r2SCAN run on Hf2N2O [C2/m], (100)-oriented surface, thickness t = 11.1 Å finished: calculated E_gap = 2.2 eV
HSE06+D3(BJ) run on Li2ClF [P4/mmm], (110) surface, 16.5 Å film (remark: doubtful: the cells may differ in a second way, such as a distortion that only some of them made, so their differences needn't come from the stated change) finished: calculated E_gap = 7.5 eV
PBEsol run on Ir2Co [P-3m1], (0001)-oriented surface, thickness t = 6.4 Å finished: calculated E_gap = 0.0 eV
PBE0@PBE run on ordered In0.5Al0.5P0.25As0.75 [Cm], (010)-oriented surface, thickness t = 10.3 Å finished: calculated E_gap = 2.1 eV
PBEsol run on Mn2CeGe2 [I4/mmm], (100)-oriented surface, thickness t = 3.9 Å (remark: doubtful) finished: calculated E_gap = 0.0 eV
HSE06@PBE run on sinoite (Si2N2O), (010)-oriented surface, thickness t = 8.3 Å finished: calculated E_gap = 4.4 eV
r2SCAN run on Zr3CN2 [Immm] finished: calculated E_gap = 0.0 eV
LDA run on CuNi3Pt2 [P2/m], (001)-oriented surface, thickness t = 18.7 Å finished: calculated E_gap = 0.0 eV
LDA run on ordered PbS0.5Se0.5 [R-3m], (11-20)-oriented surface, thickness t = 8.6 Å finished: calculated E_gap = 1.2 eV [lab value: bulk PbS0.5Se0.5 (alloy, Fm-3m): band gap 0.33 eV (300 K)]
r2SCAN run on 2H-VTe2 [P63/mmc], sheet, 4 layers (remark: doubtful: the gap is so narrow that the bands may be crossed or inverted) finished: calculated E_gap = 0.1 eV
HSEsol run on ordered HgSe0.5Te0.5 [R3m], (11-20)-oriented surface, thickness t = 4.5 Å finished: calculated E_gap = 1.9 eV
PBE+D3(BJ) run on ordered Ga0.25Al0.75As0.75Sb0.25 [Cm], (010)-oriented surface, thickness t = 6.1 Å (remark: doubtful: the gap is so narrow that the bands may be crossed or inverted) finished: calculated E_gap = 0.1 eV
LDA run on epsilon-Cu3Sn [Pmmn], (100) surface, 8.4 Å film finished: calculated E_gap = 0.0 eV [lab value: bulk Cu3Sn (phase not stated): band gap 0 eV (a metal, no gap)]
HSE06@PBE run on zinc-blende MgSe [F-43m], (110) surface, 6.3 Å film finished: calculated E_gap = 3.5 eV [lab value: bulk MgSe (zinc blende, F-43m): band gap 4.05 eV (300 K)]
WC run on BiSbSeTe2, two-dimensional (2D) nanosheet finished: calculated E_gap = 0.7 eV
PBE run on MgO [Fm-3m], (110) surface, 4.5 Å film finished: calculated E_gap = 1.3 eV [lab value: bulk MgO (magnesia, Fm-3m): band gap 7.8 eV]
HSE06@PBE run on KRb3F2Cl2 [Pm] finished: calculated E_gap = 6.3 eV
LDA run on Heusler SnFeRu2, (110)-oriented surface, thickness t = 8.7 Å finished: calculated E_gap = 0.0 eV
PBEsol run on Al3Y2As2, (001)-oriented film, slab thickness of about 14 Å, indexed in the ordered cell, As atoms nearest the surface replaced with P finished: calculated E_gap = 0.0 eV
PBE+D3(BJ) run on ordered Mg0.5Zn0.5O [Pmn21], (100)-oriented surface, thickness t = 6.6 Å finished: calculated E_gap = 2.3 eV [lab value: Mg0.5Zn0.5O (alloy): band gap 4.5 eV (film)]
r²SCAN+D4 run on Cu2SrO3 [Pmmn], (100)-oriented surface, thickness t = 6.0 Å (remark: doubtful) finished: calculated E_gap = 0.0 eV
LDA run on C40 TaSi2 [P6422], (0001)-oriented surface, thickness t = 11.0 Å finished: calculated E_gap = 0.0 eV [lab value: bulk TaSi2 (P6422): band gap 0 eV (a metal, no gap)]
PBE run on ordered GaP0.25As0.5Sb0.25 [Cm] (remark: doubtful: so small a gap may close between the k-points) finished: calculated E_gap = 0.0 eV
r2SCAN run on CoAg [R-3m], (10-10) surface, 6.3 Å film finished: calculated E_gap = 0.0 eV